Computed values

According to r2SCAN+rVV10, NaGe2HO (P-3m1) has a mean electron effective mass of 0.10 electron masses.

At the r2SCAN, for the best-conducting or the mean polarisation level, TiTeSe (P3m1) shows an energy of the lowest plasmon for the best-conducting or the mean polarisation of 6.36 eV.

According to G0W0@r2SCAN, MgZrBr4Cl2 (C2) has a computed band gap by G0W0 to which the spectrum is moved of 5.06 eV and a computed band gap by G0W0 of 5.06 eV.

According to r2SCAN+rVV10, HfSe2Cl2 (C2/m) has a density of 5.53 g/cm³, an energy above competing phases of 17 meV/atom and a cohesive energy of 4.48 eV/atom.

According to HSE06, Li2VO2N (C2/c) has a computed band gap of 2.8 eV.

At the HSE06 level, ordered Sn0.75Si0.25O2 (Cmmm) shows a computed least direct gap of 3.32 eV, a density of 6.54 g/cm³ and an energy above competing phases of 124 meV/atom.

At the PBEsol level, GaZn2SbN4 (I-4) shows a formation energy of -0.1 eV per atom.

According to r2SCAN, sodium zinc diphosphate (P42/mnm) has a net magnetic moment of 0.0 μB per atom.

At the r2SCAN level, ordered CaSn0.5Ge0.5Te2 (Cm) shows a static dielectric constant of 59.

At the G0W0@r2SCAN (with r2SCAN's spin-orbit coupling added) level, tellurium dioxide (P3121) shows a computed least direct gap by G0W0 with spin-orbit coupling of 4.24 eV and a computed excess of the least direct gap over the band gap by G0W0 with spin-orbit coupling of 0.13 eV.

According to r2SCAN, Zn2Te3O8 (C2/c) has a net magnetic moment of 0.0 μB per atom.

According to r2SCAN, PtNa2O2 (Immm) has a volume of 13 Å³ per atom. In the lab, it shows a volume of 13.71 Å³/atom (diffraction).

According to r2SCAN, GaBaSbO (Pmn21) has a mean electron effective mass of 0.17 electron masses.

At the PBE level, LaThH8 (P4/mmm) shows a density of 7.11 g/cm³, an energy above competing phases of 229 meV/atom, a cohesive energy of 3.09 eV/atom and a states at Fermi level of 0.16 per eV per atom.

At the r2SCAN level, Ti2Th3N6 (I4/mmm) shows a density of 9.51 g/cm³, an energy above competing phases of 60 meV/atom, a cohesive energy of 6.90 eV/atom and a states at Fermi level of 0.28 per eV per atom.

At the DD-r2SCANH with spin-orbit coupling level, CaCs2SiO4 (Pnma) shows a computed band gap of 7.3 eV.

At the r2SCAN level, HfMg2Li2Se5 (C2/m) shows an electronic permittivity of 6.97, a lowest optical vibration of 9 cm⁻¹, a highest vibration at Γ, with the longitudinal shift of 317 cm⁻¹, a largest principal refractive index of 2.69 and a largest principal Born charge of Hf of 7.00 e.

According to r2SCAN+rVV10, RaB2S4 (P4/n) has a volume of 21 Å³ per atom.

At the r2SCAN level, CoMg2H6 (Fm-3m) shows a density of 2.95 g/cm³, an energy above competing phases of 39 meV/atom, a cohesive energy of 2.70 eV/atom and a states at Fermi level of 0.12 per eV per atom.

According to rev-vdW-DF2, matlockite-type barium fluoroiodide has a computed band gap of 3.9 eV.

At the r2SCAN level, CrBaSe2 (Cmcm) shows a formation energy of -1.5 eV per atom.

At the r2SCAN level, CsNb(PO4)2 (C2/m) shows a static dielectric constant of 10.

According to r2SCAN+rVV10, selenium(IV) oxide (P41) has a density of 3.81 g/cm³ and a cohesive energy of 3.50 eV/atom. When SeO2 (selenolite, tetragonal, P42/mbc) is measured, the density is 4.161 g/cm³ (299 K, X-ray diffraction).

According to r2SCAN+D4, TiGeTe6 (C2/m) has a formation energy of -0.3 eV per atom.

According to r2SCAN, TiSr2GeO6 (Fm-3m) has a net magnetic moment of 0.0 μB per atom.

At the r2SCAN level, HgLa2O4 (P-3m1) shows a density of 6.81 g/cm³ and an energy above competing phases of -74 meV/atom.

At the r2SCAN+rVV10 level, Sn4Sb3 (R-3m) shows a formation energy of 0.0 eV per atom.

At the r2SCAN level, Sb2AsO8P (Pm) shows a mean electron effective mass of 0.96 electron masses.

According to HSE06, lithium phosphate monobasic (Cc) has a computed band gap of 7.5 eV.

According to r2SCAN+rVV10, SrSbF (P4/nmm) has a density of 5.06 g/cm³, an energy above competing phases of 81 meV/atom and a states at Fermi level of 0.21 per eV per atom.

At the PBEsol level, indium bismuthide (P4/nmm) (compare: structure) shows a band gap in PBEsol of 0.00 eV.

At the r2SCAN+rVV10 level, TeBr2Cl2 (P2/c) shows a density of 3.73 g/cm³ and a cohesive energy of 2.21 eV/atom.